Computed values

When Fe3Co2Ni (space group P4/mmm) is calculated with DFT-PBEsol, the volume is 11.0 Å³/atom.
When trigonal AgPtRu2 (space group P3m1) (under biaxial strain of +3% in the (0001) plane) is calculated with PET-MAD-S 1.6 (machine-learned potential), the volume is 15.4 Å³/atom.
We ran DFT-PBEsol on tetragonal BiScNa2Sb (space group P4/nmm) (P = 0.5 GPa) and found that its volume is 29.6 Å³/atom.
We ran PET-MAD-S 1.6+D3(BJ) (machine-learned potential) on rhombohedral Bi8Te9 (space group R-3m) and found that its volume is 34.9 Å³/atom. In the lab, it shows a volume of 34.02 Å³/atom (diffraction).